First-principles data

Na3Cl2I (P-3m1) | DFT (LDA) | minimum optical phonon frequency ω_min at the Γ point (imaginary modes negative) 66.95 cm-1
BaCo2O3 (Cmmm) | PBE+U | maximum site-projected spin moment 2.560 μB
LuSc2N3 (Immm) | DFT (r2SCAN) | cell volume per atom 12.1 Å3/atom
ThO2 (Pnma) | DFT (r2SCAN) | ΔE_f -4.07 eV atom⁻¹; vs lab value: ThO2 (Fm-3m): formation enthalpy -1226 kJ/mol (298 K)
Al2PAs (P-4m2) | DFT (r2SCAN) | cell volume per atom 21.6 Å3/atom
InGaAl2N4 (Cm), ε_biax = +0.8% in the (001) plane | PET-OMAD-S+D3(BJ) (machine-learned potential) | energy relative to the unstrained structure 1.445 meV per atom | direction-averaged in-plane stress σ_ip (positive for tension) 2.468 GPa
Sn2PbSiO8 (P2) | r²SCAN+rVV10 (remark: doubtful) | hole conductivity effective mass (directional harmonic mean) 2.404 m0
Fe4Co3Pd (Im-3m) | DFT-PBEsol | elastic modulus C44 133.3 GPa | maximum site-projected spin moment 2.777 μB
B1 ZnSe | DFT (r2SCAN) (remark: without LO-TO splitting) | highest Γ-point phonon frequency 45 cm-1; vs lab value: ZnSe (zinc blende, F-43m): highest zone-centre phonon 205 cm⁻¹ (powder, 300 K, Raman scattering)
InGa3Te4 (P3m1), uniaxial strain ε = +2% along [1-100] | r²SCAN+rVV10 | theoretical lowest direct bandgap 0.449 eV
Pt5S7Se3 (P3m1), +1.6% uniaxial strain along [1-100], other dimensions held | WC (remark: doubtful) | theoretical bandgap 0.00 eV
BaTiTe2H2 (Pmm2), +0.75% biaxial strain in the (100) plane | DFT-PBE | minimum optical phonon frequency ω_min at the Γ point (imaginary modes negative) 60.05 cm-1
NaY2FeO6 (R-3) | TPSS | theoretical bandgap 1.23 eV
Li3AgBr4 (R-3m) | DFT-PBEsol | electron effective mass 0.35 m0
HfVN2 (Pmmn) | DFT (r2SCAN) | theoretical bandgap 0.00 eV
NiCu (I41/amd), ε_biax = +2.25% in the (001) plane | DFT-PBE (remark: doubtful) | direction-averaged in-plane stress σ_ip (positive for tension) 2.758 GPa